DFT results

We ran PBE on hexagonal Ni2SSe in #187 and found that its a is 3.570 Å, its c is 5.241 Å, its density is 6.559 g/cc, its average nearest-neighbor distance ⟨dNN⟩ is 2.428 Å and its separation of the closest pair of atoms is 2.414 Å.
When a Sb-for-Te substitution (Sb_Te) in rhombohedral In2CTe in #160 (on 1 of 7 sublattice sites) is calculated with PBEsol, the a is 3.924 Å, the c is 21.79 Å, the average of the 4 shortest interatomic distances from the doping site is 2.818 Å and the volumetric strain based on volume per atom is -0.688 %.
When a neutral missing Si atom (v_Si) (site 1 of 2) in orthorhombic PtPdSi2 in #31 (32-atom supercell, elemental reference states) is calculated with PBE, the formation energy is 0.89 eV.
We ran r2SCAN on the (11-20) surface of ScAlN2 in P3m1 (10.0 Å film) and found that its ionization energy is 4.40 eV.
We ran PBEsol+D3 on monoclinic Cd4STeSe2 in #6 (remark: doubtful: it includes the strain energy of another functional's geometry) and found that its energy relative to the composition-weighted average of Cd4SSe3 and Cd4STe3 in their Pmm2 forms is 6.287 meV/atom.
We ran PBEsol on cubic CoFe2O4 in #227 (remark: doubtful: it includes the strain energy of another functional's geometry) and found that its heat of formation is -1.10 eV/atom. As measured, it has a formation enthalpy of -1088.7 kJ/mol (cubic, 298 K).
We ran PBE on orthorhombic CoAl6(010) in #71 (5.6 Å slab) and found that its E_vac − EF is 4.36 eV.
When a neutral missing Te atom (v_Te) (site 2 of 3) in a sheet of Hf3SSe2Te3 (27-atom host supercell) is calculated with PBEsol (remark: doubtful), the E_vac − EF is 4.60 eV.
When the (110) surface of KAlTi2O6 in Amm2 (6.4 Å film) is calculated with HSE06, the computed VBM–CBM gap is 1.53 eV.
When a P-for-S substitution (P_S) (next to 3 Sn) in rhombohedral MoSn3S8 in #166 (on 1 of 16 sublattice sites) is calculated with PBE, the a is 7.492 Å, the c is 17.82 Å, the average of the 3 shortest interatomic distances from the doping site is 2.644 Å and the volumetric strain based on volume per atom is 0.127 %.
When the (11-20) surface of B2NP in R3m (8.7 Å film) is calculated with PBEsol, the electron affinity χ is 4.68 eV.
We ran PBE on tetragonal VAl(110) in #123 (11.3 Å slab) and found that its γ_surf is 1.81 J/m².
We ran PBEsol on NaYS2 in R-3m and found that its a is 3.934 Å, its c is 19.75 Å, its density is 3.312 g/cc, its average nearest-neighbor distance ⟨dNN⟩ is 2.765 Å and its average distance between Y and its 6 nearest neighbours is 2.722 Å. Measurements on it find a = 3.968, c = 19.89 Å (powder, diffraction).
When the (010) surface of MnP-type PdGe in Pnma (5.4 Å film) is calculated with PBE (remark: doubtful: it includes the strain energy of another functional's geometry), the γ_surf is 1.06 J/m².
When the (10-10) surface of α-Ta2C in P-3m1 (13.4 Å film) is calculated with r2SCAN, the E_vac − EF is 3.69 eV.
When a substitutional Li dopant (Li_Cu) in fcc Cu (on 1 of 27 sublattice sites) is calculated with PBE (remark: doubtful: the k-mesh, or the interpolation on it, may be too coarse), the average DOS within approximately ±0.4 eV of the Fermi level is 0.299 states/eV per atom.
We ran LDA on chalcopyrite LiGaSe2(110) (10.4 Å slab) (remark: doubtful: it includes the strain energy of another functional's geometry) and found that its γ_surf is 0.53 J/m².
We ran r2SCAN on the (11-20) surface of Al3P2As in P3m1 (3.9 Å film) and found that its computed direct gap Eg,dir is 2.588 eV.
We ran WC on a Pb-for-Ga substitution (Pb_Ga) in tetragonal InGaAl2N4 in #111 (on 1 of 4 sublattice sites) (remark: doubtful: it includes the strain energy of another functional's geometry) and found that its ΔE_sub is 3.62 eV.
When B4 MgO(10-10) (14.3 Å slab) is calculated with PBEsol, the average nearest-neighbor distance ⟨dNN⟩ is 1.943 Å, the film thickness t from the outermost nuclear positions is 12.25 Å and the separation of the closest pair of atoms is 1.886 Å.
We ran r2SCAN on orthorhombic Si6C5Sn in #25 (remark: doubtful: the k-mesh, or the interpolation on it, may be too coarse) and found that its a is 3.086 Å.
When ScIrSi3 in I4mm is calculated with PBEsol, the heat of formation is -0.68 eV/atom.
We ran PBEsol on a neutral missing Mo atom (v_Mo) in A15 Mo3Al in #223 (32-atom host supercell) and found that its mean outward relaxation of the nearest neighbours around the defect is -0.008 Å and its maximum host-atom displacement Δr_max is 0.076 Å.
When rhombohedral LaTi2BiO6 in #155 is calculated with PBEsol, the average DOS within approximately ±0.4 eV of the Fermi level is 0.450 states/eV per atom.